DFT results

At the HSE level, Ca4PbO5 (C2/m) shows a calculated band gap of 3.55 eV.

At the HSE level, K2SbAs3Te2 (P-1) shows a calculated band gap of 1.30 eV.

At the r²SCAN level, YZr5C2N (P3m1) shows a calculated band gap of 0.00 eV.

According to r²SCAN, B2Te2O7 (C2) has a calculated band gap of 4.13 eV.

According to r²SCAN, Mn2CoAl3 (P4/mmm) has a calculated band gap of 0.00 eV.

According to HSE, Rb2KLuBr6 (P21/c) has a calculated band gap of 5.89 eV.

At the HSE level, BeS2O7 (P-421m) shows a calculated band gap of 7.97 eV.

At the HSEsol level, Rb2NaBiCl6 (Fm-3m) shows a calculated band gap of 4.62 eV.

At the HSE level, Sr2ZrGeO6 (R32) shows a calculated band gap of 4.45 eV.

According to HSE, LiBiTe2 (P-3m1) has a calculated band gap of 1.40 eV.

According to HSE, Li3Hf4As5 (P-3m1) has a calculated band gap of 0.00 eV.

According to HSE, SiPNCl6 (C2/m) has a calculated band gap of 4.51 eV.

At the HSE level, LuHO (F-43m) shows a calculated band gap of 5.03 eV.

At the DD-r2SCANH level, Li14Si3O13 (C2) shows a calculated band gap of 8.92 eV.

According to HSE, elpasolite Rb2KGaF6 (Fm-3m) has a calculated band gap of 8.29 eV.

According to HSE, NaBaInAs2 (I-4m2) has a calculated band gap of 0.29 eV.

According to r²SCAN, Rh3Be4 (I4/mmm) has a calculated band gap of 0.00 eV.

At the HSEsol level, RbTaTe3 (P63/mmc) shows a calculated band gap of 0.00 eV.

At the r2SCAN+rVV10 level, Li2CoBr2Cl2 (Cmmm) shows a calculated band gap of 1.45 eV.

At the r2SCAN+U level, Fe6OF11 (Amm2) shows a calculated band gap of 0.74 eV.

According to r²SCAN, Ca2CuO2F2 (I4/mmm) has a calculated band gap of 0.29 eV.

According to HSE, MoBr3 (C2/m) has a calculated band gap of 2.75 eV.

In experiments on MnBr2 (P-3m1), the band gap is 4.4 eV (film, 1 layer, 1.7 K, scanning tunnelling spectroscopy). At the r2SCAN+rVV10 level, MnBr2 (P-3m1) shows a calculated band gap of 3.02 eV.

According to GGA-PBE, Ti2RePd (P4/mmm) has a calculated band gap of 0.00 eV.